Computed values

* TiMo (Cmmm, #65), (010)-oriented surface, film thickness 11.7 Å: GGA-PBE specific surface energy 2.16 J/m^2
* CaTlScN2 (R3m): rev-vdW-DF2 calculated band gap 1.84 eV
* Co2ZrSi2 (I4/mmm, #139), (100)-oriented surface, film thickness 5.6 Å: DFT-LDA specific surface energy 3.03 J/m^2
* Mg2AgZn (Fm-3m), neutral Mg-on-Zn antisite, 32-atom cell: GGA-PBE mean density of states in a window of roughly ±0.4 eV centred on EF 0.283 states/eV per atom
* GaSc3O6 (R3, #146): GGA-PBE calculated band gap 4.22 eV
* ordered MgS0.8Te0.2 (I-4m2, #119): SevenNet-l3i5+D3(BJ) (machine-learned potential) volume per atom 24.1 Å^3/atom
* orthorhombic NiGe (Pnma), (100) surface, 5.3 Å film: revPBE mean density of states in a window of roughly ±0.2 eV centred on EF 0.644 states/eV per atom
* ordered Al0.6Ga0.4P0.6As0.4 (Cm, #8): GGA-PBE ΔHf -0.50 eV/atom
* ZnCo3Br8, atomically thin sheet: GGA-PBEsol electron affinity χ 5.74 eV
* PtNiAl2 (P2_1, #4), (100)-oriented surface, film thickness 14.2 Å: GGA-PBEsol specific surface energy 1.80 J/m^2
* SnSi4C3Ge2 (R3m, #160), (11-20)-oriented surface, film thickness 3.5 Å: r2SCAN meta-GGA calculated smallest direct gap 0.829 eV
* In3Al3N4P2 (P3m1), Ge substituting for Al (next to 3 N), 16.7% Ge: DFT-LDA mean density of states in a window of roughly ±0.4 eV centred on EF 0.123 states/eV per atom
* Nb2Mo2CN3 (P3m1, #156), neutral Mo monovacancy (next to 6 N), pure-element reservoirs, 32-atom supercell: GGA-PBEsol E_f 3.42 eV
* GeSiCSn (R3m, #160), (11-20)-oriented surface, film thickness 5.6 Å: GGA-PBE specific surface energy 1.10 J/m^2
* CsHgSbSe2S (Cmc2_1, #36): DFT-LDA volume per atom 29.1 Å^3/atom
* TiCu (P-6m2, #187): MACE-MPA-0 (machine-learned potential) ΔHf 0.11 eV/atom; vs measured: TiCu (P4/nmm): formation enthalpy -0.115 eV/atom (powder, calorimetry)
* ordered Mg0.5Zn0.5S0.5Se0.5 (R3m, #160), (11-20)-oriented surface, film thickness 6.0 Å: GGA-PBEsol electron affinity χ 3.43 eV
* HfZrSe4 (R-3m), (11-20) surface, 7.4 Å film: GGA-PBEsol specific surface energy 0.44 J/m^2
* CuCoAl2 (P4/mmm, #123): RPBE mean density of states in a window of roughly ±0.2 eV centred on EF 0.465 states/eV per atom, average band velocity magnitude at EF 4.477 10⁵ m/s
* HgB2CSi (Pmn2_1, #31): SCAN mean density of states in a window of roughly ±0.4 eV centred on EF 0.104 states/eV per atom
* diarsenic triselenide (C2/m, #12): PBE+D3(BJ) lattice parameter a 13.24 Å, unit-cell parameter b 3.748 Å, lattice parameter c 9.278 Å, theoretical density 5.610 g/cm3, mean nearest-neighbor separation 2.538 Å, interaxial angle β in the conventional cell 96.00 °; vs measured: a = 13.37, b = 3.73, c = 9.31 Å (powder, diffraction, on the paper's own axes); As2Se3 (amorphous, glass): density 4.64 g/cm³
* MnS (R-3m), neutral S vacancy, 28-atom cell: r2SCAN meta-GGA net magnetic moment of the simulation cell (spin only) 0.000 μ_B, highest spin moment of any atom 4.320 μ_B
* TiO2 (Pnma): HSE06 hybrid DFT calculated smallest direct gap 4.692 eV; vs measured: TiO2 (anatase, I41/amd): smallest direct gap 3.98 eV (experiment quoted from earlier work)
* 6H-ZnS (P63mc), (10-10) surface, 4.4 Å film: DFT-LDA (remark: doubtful: it includes the strain energy of another functional's geometry) specific surface energy 1.07 J/m^2
* alpha-PtO2 (P-3m1), sheet, 1 layer: PBE+D3(BJ) electron affinity χ 5.26 eV
* ordered Sc0.6Ga0.4N (C2/m, #12): r2SCAN meta-GGA calculated smallest direct gap 1.768 eV
* zinc metal, (10-10)-oriented film, ≈11-Å-thick layer: rev-vdW-DF2 mean density of states in a window of roughly ±0.2 eV centred on EF 0.278 states/eV per atom
* SrZnPF, (100)-oriented film, thickness of about 8 Å, with substitution of the outermost Zn by Cd: HSE06@PBE ionisation energy 4.00 eV
* vanadium(III) nitride (P6_3/mmc, #194): GGA-PBEsol calculated band gap 0.00 eV; vs measured: VN (NaCl type, Fm-3m): band gap 0 eV (a metal, no gap)
* cubic diamond (carbon): r2SCAN meta-GGA volume per atom 5.6 Å^3/atom; vs measured: volume 5.67 Å³/atom (283 K, diffraction)
* Ge3C (P3m1), (11-20) surface, 9.0 Å film: revPBE+D3(BJ) mean density of states in a window of roughly ±0.2 eV centred on EF 0.232 states/eV per atom
* Mn2CoO3 (Immm, #71), (001)-oriented surface, film thickness 8.9 Å: GGA-PBE work function φ 3.37 eV